Simulation summary

Q: What does r2SCAN+rVV10 give for orthorhombic GdMnO3?
A: The speed of sound for longitudinal waves is 5.74 km s⁻¹, the shear wave velocity is 2.95 km s⁻¹ and the θD is 432 K.
In experiments on it, the Debye temperature is 474 K (orthorhombic, 300 K).

Q: What does optB86b-vdW give for MnGeO3 (Pbca)?
A: The heat of formation is -1.66 eV atom⁻¹.

Task: estimate the MS2 result for cubic Laves phase ZrCr2.
Answer: C33 241 GPa, C44 54.0 GPa and C66 54.0 GPa

Q: What does LDA give for CaCuP2O7 (P21/c) (remark: in its own antiferromagnetic order)?
A: The net magnetization is 0.00 Bohr magnetons per atom.

Q: What does PBE+D3 give for seligmannite PbCuAsS3?
A: The heat of formation is -0.32 eV atom⁻¹.

Q: What does r2SCANh give for B1 TaC?
A: The C33 is 786 GPa, the C44 is 197 GPa and the C66 is 197 GPa.
When TaC (Fm-3m) is measured, the C44 is 153 GPa (B1, single crystal, ultrasonics).

Task: estimate the LAK result for BaCuTeF (No. 129) (at the r2SCAN geometry).
Answer: theoretical electronic band gap 1.29 eV
Experimentally, it has a band gap of 2.3 eV.

Q: What does r2SCAN give for cubic BN?
A: The atomic volume is 5.9 Å^3/atom.
In experiments on it, the volume is 5.91 Å³/atom (diffraction).